DFT results

| Formula | Symmetry | Case | measured | Functional | Remark | Result |
|---|---|---|---|---|---|---|
| Zn₃CoN (zinc cobalt nitride) | P4/mmm | - | - | HSE06 | - | max. atomic spin moment ms 1.276 Bohr magnetons |
| Mg₄VO₅ (magnesium vanadium oxide) | I4/m | - | - | LDA+SOC | not the ground state | max. atomic spin moment ms 2.521 Bohr magnetons; maximum absolute m_orb over all atomic sites 0.042 Bohr magnetons |
| Fr2MnI5Cl | I4mm | - | - | PBEsol+U | - | max. atomic spin moment ms 4.054 Bohr magnetons |
| Ta₂NbVS₈ (tantalum niobium vanadium sulfide) | Pmm2 | - | - | HSE03 | - | max. atomic spin moment ms 1.569 Bohr magnetons |
| manganese(II) hexafluorotitanate | Fm3̄m | [111] axis strained uniaxially by -1% | - | PBEsol+U | - | max. atomic spin moment ms 4.247 Bohr magnetons; energy relative to the unstrained structure 0.111 meV atom⁻¹; applied uniaxial stress (σ > 0 for tension) -0.210 GPa |
| iron dioxide | P4₂nm | [100] axis strained uniaxially by +0.8% | - | mTASK | - | max. atomic spin moment ms 3.413 Bohr magnetons |
| NiO₂F₂ | P1̄ | keeping the PdO₂F₂ lattice | - | PBEsol+SOC | - | max. atomic spin moment ms 0.000 Bohr magnetons |
| MgMnC₂O₆ | R3̄ | ε_biax = -1.5% in the (101̄0) plane | - | LDA | - | max. atomic spin moment ms 4.810 Bohr magnetons |
| GdScO₂ (gadolinium scandium oxide) | R3̄m | - | - | r²SCAN50 | - | max. atomic spin moment ms 6.856 Bohr magnetons |
| MgNiO2 | Pmmm | - | - | PBEsol+U | - | max. atomic spin moment ms 1.713 Bohr magnetons |
| Nd₂W₂O₉ (neodymium tungsten oxide) | P1̄ | - | - | MGGAC | - | max. atomic spin moment ms 2.703 Bohr magnetons |
| iron tetranitride | P1̄ | ε_biax = -3% in the (001) plane | - | HSE06 | - | max. atomic spin moment ms 0.002 Bohr magnetons |
| Ba₂CuTeO₆ | I4/mmm | - | - | HSE06 | - | max. atomic spin moment ms 0.789 Bohr magnetons |
| CaMnCr₄Se₈ (calcium manganese chromium selenide) | F4̄3m | uniaxial strain ∥ [111]: +1%, transverse dimensions constant | - | HLE16 | - | max. atomic spin moment ms 4.529 Bohr magnetons |
| Rb₂CrF₅ (rubidium chromium fluoride) | P4/mmm | under biaxial strain of +4.5% in the (001) plane, other dimensions fixed | - | PBEsol+U | - | max. atomic spin moment ms 2.927 Bohr magnetons |
| CoFeO₃ (cobalt iron oxide) | R3c | keeping the TiFeO₃ lattice | - | r²SCAN | - | max. atomic spin moment ms 3.904 Bohr magnetons |
| Cu₂CoGeSe₄ | I4̄2m | - | - | r²SCAN+rVV10 | - | max. atomic spin moment ms 2.294 Bohr magnetons |
| molybdenum tribromide | C2/m | keeping the MoCl₃ lattice | - | r²SCAN | - | max. atomic spin moment ms 1.746 Bohr magnetons |
| nickel carbodiimide | R3̄m | ε_biax = -4.5% in the (0001) plane | - | PBEsol+SOC | - | max. atomic spin moment ms 1.159 Bohr magnetons; maximum absolute m_orb over all atomic sites 0.110 Bohr magnetons |
| B20 manganese monosilicide | P2₁3 | - | ordered moment = 0.4 μB (cubic B20, for Mn, 0 K) | HSEsol | - | max. atomic spin moment ms 1.229 Bohr magnetons |
| NaBVO₄ | I4̄ | - | - | HSE06 | - | max. atomic spin moment ms 0.806 Bohr magnetons |
| VTl2F4 | I4/mmm | +1.6% biaxial strain in the (001) plane | - | HISS | - | max. atomic spin moment ms 2.443 Bohr magnetons; energy relative to the unstrained structure 2.791 meV atom⁻¹; half-trace of the in-plane stress tensor (compression negative) 1.547 GPa |
| NiAl₂S₄ (nickel aluminum sulfide) | C2/m | keeping the NiGa₂S₄ lattice | - | BEEF-vdW | - | max. atomic spin moment ms 1.257 Bohr magnetons |
| chromium diselenide | Cmcm | - | - | r²SCAN-L | - | max. atomic spin moment ms 1.917 Bohr magnetons |